Computed values

Calculations on YAgCsCl$_6$ [No. 5] with r2SCAN+rVV10 yield a net magnetic moment of 0.00 μB/atom.

Calculations on NpCu$_2$K$_2$S$_4$ [No. 12] with DFT-r2SCAN yield a net magnetic moment of 0.33 μB/atom.

With r2SCAN+U, we obtain for Sr5Fe4WO15 [C2/m] a net magnetic moment of 0.32 μB/atom.

Calculations on PdCeSb [No. 194] with DFT-r2SCAN yield a net magnetic moment of 0.00 μB/atom. Experimentally, PdCeSb (hexagonal) has a saturation moment per atom of 0.4 μB (4.2 K, magnetization isotherm).

Calculations on Mo$_3$LiCs$_2$F$_{12}$ [No. 166] with r2SCAN+U yield a net magnetic moment of 0.50 μB/atom.

With DFT-r2SCAN, we obtain for Co$_2$ScCP [No. 63] a net magnetic moment of 0.10 μB/atom.

Calculations on Co5IrAl6 [Cmmm] with DFT-r2SCAN yield a net magnetic moment of 0.00 μB/atom.

Calculations on ScCo$_3$Sr$_6$O$_{12}$ [No. 1] with r2SCAN+U yield a net magnetic moment of 0.00 μB/atom.

Calculations on Co$_2$B [No. 70] with DFT-r2SCAN yield a net magnetic moment of 0.92 μB/atom. When Co2B (I4/mcm) is measured, the net moment is 0.54 μB/atom (at a low temperature, by magnetometry, on a single crystal).

Calculations on CdAgRb$_2$F$_6$ [No. 139] with DFT-r2SCAN yield a net magnetic moment of 0.00 μB/atom.

Calculations on FeRb$_2$Cl$_4$ [No. 139] with r2SCAN+U+rVV10 yield a net magnetic moment of 0.00 μB/atom.

With DFT-r2SCAN, we obtain for Zr5CoSb3 [P63/mcm] a net magnetic moment of 0.00 μB/atom.

Calculations on Ni$_3$FeMo$_2$ [No. 194] with DFT-r2SCAN yield a net magnetic moment of 0.96 μB/atom.

With DFT-r2SCAN, we obtain for Mg2NbNi9 [P4/mmm] a net magnetic moment of 0.19 μB/atom.

Calculations on AlRu$_5$Ta$_4$ [No. 123] with DFT-r2SCAN yield a net magnetic moment of 0.07 μB/atom.

With DFT-r2SCAN, we obtain for Sc4CoAs [Pnma] a net magnetic moment of 0.19 μB/atom.

Calculations on MoSi2O6 [C2/c] with r2SCAN+U yield a net magnetic moment of 0.22 μB/atom.

With DFT-r2SCAN, we obtain for FeZrHfSi$_2$ [No. 12] a net magnetic moment of 0.00 μB/atom.

With DFT-r2SCAN, we obtain for ZnPt$_2$Rh [No. 123] a net magnetic moment of 0.00 μB/atom.

With r2SCAN+U+rVV10, we obtain for ordered CuBr$_{1.5}$Cl$_{0.5}$ [No. 12] a net magnetic moment of 0.00 μB/atom.

With DFT-r2SCAN, we obtain for Nb3Mn8Ru [P3m1] a net magnetic moment of 0.00 μB/atom.

Calculations on Co$_3$Cu$_3$Te$_2$O$_{16}$ [No. 1] with r2SCAN+U yield a net magnetic moment of 0.00 μB/atom.

With DFT-r2SCAN, we obtain for Pu$_3$CrK$_2$O$_{12}$ [No. 12] a net magnetic moment of 0.44 μB/atom.

With DFT-r2SCAN, we obtain for AuPd$_4$Mn$_5$ [No. 123] a net magnetic moment of 0.00 μB/atom.